Computed values

formula, symmetry, system, observed, functional, remark, result
ZrMoS4, #187, "substitutional W impurity at the Mo site (WMo), 1 of 4 replaced", -, rev-vdW-DF2, -, cell length a 3.355 angstrom; length of lattice vector c 12.25 angstrom; average nearest-neighbor distance at the 6-coordinate dopant site 2.450 angstrom; lattice volume change on a per-atom basis 0.048 %
HfTiS4, P2/m, -, -, r2SCAN+D3(BJ), -, cell length a 5.767 angstrom; cell length b 3.521 angstrom; length of lattice vector c 6.090 angstrom; mass density 4.761 g/cm³; ⟨d_NN⟩ 2.452 angstrom; β (conventional cell) 90.05 deg
InGa3AlAs5, Cm, -, -, PBE, -, cell length a 7.140 angstrom; cell length b 4.124 angstrom; length of lattice vector c 17.04 angstrom
Ge2Si, #156, "+4.5% in-plane biaxial strain, (0001)-oriented (pseudocubic {111})", -, PBEsol, -, cell length a 4.138 angstrom; length of lattice vector c 9.515 angstrom
Ga2AlAsSb2, Imm2, -, -, PBEsol, -, cell length a 4.224 angstrom; cell length b 12.69 angstrom; length of lattice vector c 5.971 angstrom
platinum(II) sulfide, #131, "substitutional As impurity at the S site (AsS), 1-in-16 doping, with -1% equibiaxial strain parallel to (001)", -, PBEsol, -, cell length a 3.439 angstrom; length of lattice vector c 6.175 angstrom; average nearest-neighbor distance at the 4-coordinate dopant site 2.371 angstrom; lattice volume change on a per-atom basis 0.913 %
ZrNbO4, #115, -, -, PBEsol, -, cell length a 3.559 angstrom; length of lattice vector c 5.059 angstrom; mass density 6.431 g/cm³; ⟨d_NN⟩ 2.058 angstrom; average distance between Zr and its 4 nearest neighbours 2.074 angstrom
NaCl-type cesium chloride, -, -, "a = 7.1 Å (rock-salt, high-temperature phase, above 445 C)", r2SCAN, -, cell length a 7.003 angstrom
NbW3Se8, #25, -, -, r2SCAN+D3(BJ), -, cell length a 3.338 angstrom; cell length b 12.94 angstrom; length of lattice vector c 5.784 angstrom
FeNiCu, #156, "substitutional Cr impurity at the Fe site (CrFe), 1 of 9 replaced", -, PBEsol, doubtful, cell length a 2.481 angstrom; length of lattice vector c 6.160 angstrom; average nearest-neighbor distance at the 12-coordinate dopant site 2.493 angstrom; lattice volume change on a per-atom basis 0.033 %
ReCoSi2, P21, -, -, PBEsol, -, cell length a 4.643 angstrom; cell length b 4.552 angstrom; length of lattice vector c 4.656 angstrom; mass density 10.17 g/cm³; ⟨d_NN⟩ 2.322 angstrom; β (conventional cell) 90.51 deg
Hf2TeSe3, #164, -, -, PBE+D3(BJ), -, cell length a 7.505 angstrom; length of lattice vector c 6.272 angstrom; mass density 7.832 g/cm³; ⟨d_NN⟩ 2.705 angstrom; average layer-to-layer distance 6.272 angstrom
Ga3AsSb2, I-4m2, "Se substituting for As, 1 in 5", -, r2SCAN, -, cell length a 4.262 angstrom; length of lattice vector c 17.92 angstrom; average nearest-neighbor distance at the 4-coordinate dopant site 2.630 angstrom; lattice volume change on a per-atom basis 1.420 %
Al3S4, I41/amd, "Ga substituting for Al (6-fold site), 1 in 12", -, PBEsol, -, cell length a 7.109 angstrom; length of lattice vector c 9.982 angstrom; average nearest-neighbor distance at the 6-coordinate dopant site 2.555 angstrom; lattice volume change on a per-atom basis 0.991 %
Si3Ge2Sn, P3m1, under +1% of biaxial strain in the (0001) plane (on the ordered crystal's own axes), -, PBEsol, -, cell length a 4.066 angstrom; length of lattice vector c 9.810 angstrom
MgV2O6, C2/m, -, "a = 9.296, b = 3.5, c = 6.741 Å (monoclinic brannerite-type, powder XRD, on the paper's own axes)", PBEsol, -, cell length a 9.870 angstrom; cell length b 3.461 angstrom; length of lattice vector c 7.000 angstrom; β (conventional cell) 98.10 deg